Calculated properties

compound  symmetry  system  method  calculated bandgap [eV]  experiment
Mn2AlB2 MAB phase  Cmmm  no spin  DFT (PBE)  0.0  Mn2AlB2 (Cmmm): band gap 0 eV (metallic, no gap)